| Compound | Space group | Case | Functional | Remark | Result | experimental value |
|---|---|---|---|---|---|---|
| CdSnSb2 | R3m | Ga substituting for Sn, 1 in 7 | GGA-PBEsol | - | cell length a 4.578 angstrom; unit-cell parameter c 22.34 angstrom; mean distance between the dopant and its 4 nearest neighbours 2.712 angstrom; ΔV_atom/V_atom -1.598 % | - |
| Zr4GaAl3 | Pmmm | - | r²SCAN | - | average volume per atom 19 Å³/atom | - |
| ScAlO₃ (scandium aluminum oxide) | R3c | (11-20)-oriented surface, 10.2 Å film | GGA-PBE | - | ionization potential 6.7 eV | - |
| TiW₂ intermetallic | C2/m | - | PET-OMat-S (machine-learned potential) | - | formation enthalpy -0.1 eV/atom | - |
| wurtzite AlP | P6₃mc | Pb dopant on an Al site (Pb_Al), 1 in 18 | GGA-PBEsol | doubtful | total spin magnetic moment of the cell 0.233 μ_B; highest spin magnetic moment among all atomic sites 0.021 μ_B | - |
| PbGeO₃ | R3c | neutral Ge antisite on the Pb site (Ge_Pb), 30-atom cell, from the pure elements | PET-OMat-S (machine-learned potential) | - | formation enthalpy 0.7 eV | - |
| BaCa2Sb2 | P-3m1 | neutral Ca vacancy, 30-atom cell | DFT-LDA | - | mean outward relaxation of the nearest neighbours around the defect 0.142 angstrom; greatest distance moved by any host atom 0.377 angstrom | - |
| AlBNAs(010) slab | Cm | 3.9 Å film | GGA-PBEsol | - | D(E) averaged from about 0.2 eV below to about 0.2 eV above E_F 0.461 states/eV per atom | - |
| AlAs (aluminum arsenide) | - | (110)-oriented surface, 18.1 Å film | HSE06@PBE | - | electron affinity (EA) 4.2 eV | AlAs (zincblende, F-43m): electron affinity 3.51 eV (298 K) |
| TaSiC₂ | P3m1 | Nb dopant on a Ta site (Nb_Ta), 1 in 9 | GGA-PBEsol | - | D(E) averaged from about 0.4 eV below to about 0.4 eV above E_F 0.412 states/eV per atom | - |
| B₂AlP₂Sb | P3m1 | - | GGA-PBE | - | calculated largest eigenvalue gap in the neighborhood of the Fermi level 0.607 eV; calculated energy gap between occupied and unoccupied states 0.607 eV | - |
| Zr₃S₂Se₄ | R3 | As dopant on a S site (As_S) (site 2 of 2), 1 in 8 | PBE+D3(BJ) | doubtful | ΔE_sub 2.4 eV | - |
| ordered Hf₀.₅Ti₀.₅N(001) slab | Pmmn | 12.5 Å film | rev-vdW-DF2 | - | surface energy σ 3.2 J m⁻² | - |
| BN | P-6m2 | sheet, 4 layers | DFT-LDA | doubtful | electron affinity (EA) 1.9 eV | BN (cubic, F-43m): electron affinity -0.3 eV |
| LiAg intermetallic | P4/mmm | - | GGA-PBEsol | doubtful: the cell and its end members may not have kept one structure | mixing enthalpy (reference states: Li and Ag, both in space group Fm-3m) -183.5 meV atom⁻¹ | - |
| TaMoO₄ (tantalum molybdenum oxide) | P-6m2 | Sb dopant on a Mo site (Sb_Mo), 1 in 4 | rev-vdW-DF2 | doubtful | D(E) averaged from about 0.4 eV below to about 0.4 eV above E_F 0.455 states/eV per atom | - |
| ordered Ge₀.₂₅Si₀.₇₅O₂ | C2 | neutral Li in an interstitial position (Liᵢ), 24-atom cell, from the pure elements | LAK | doubtful: it includes the strain energy of another functional's geometry | formation enthalpy 0.1 eV | - |
| CuH₂AsO₄ | Pna2₁ | neutral O vacancy (V_O) (site 1 of 4), 32-atom cell, from the pure elements | SevenNet-l3i5 (machine-learned potential) | - | formation enthalpy 1.3 eV | - |
| rutile HfO₂(110) slab | - | 13.5 Å film | DFT-LDA | - | electron affinity (EA) 4.1 eV | HfO2 (phase not stated): electron affinity 2.5 eV |
| wolframite-type ScNbO₄(001) slab | - | 5.1 Å film | GGA-PBEsol | - | electron affinity (EA) 4.1 eV | - |
| TiNbO₄ (titanium niobium oxide) | Cmmm | (010)-oriented surface, 13.5 Å film | GGA-PBEsol | - | E_vac − E_F 4.4 eV | - |
| KO3Cl phase II | R3m | Rb substituting for K, 1 in 7 | GGA-PBEsol | - | calculated largest eigenvalue gap in the neighborhood of the Fermi level 5.038 eV; calculated energy gap between occupied and unoccupied states 5.038 eV | undoped KO3Cl (P21/m): band gap 8.0 eV (reflection and photoemission yield spectra) |
| HfGa intermetallic | P-6m2 | (11-20)-oriented surface, 6.2 Å film | r²SCAN | - | E_vac − E_F 3.2 eV | - |
| ordered Hf₀.₂Zr₀.₈O₂(101) slab | I4/m | 8.5 Å film | GGA-PBEsol | - | ionization potential 6.4 eV | - |